Benchmark for C11H9NO2Se (P-1)

Volume: measured: 10.81 Å³/atom (123 K, diffraction) | calculated: r2SCAN+rVV10 10.3 Å³/atom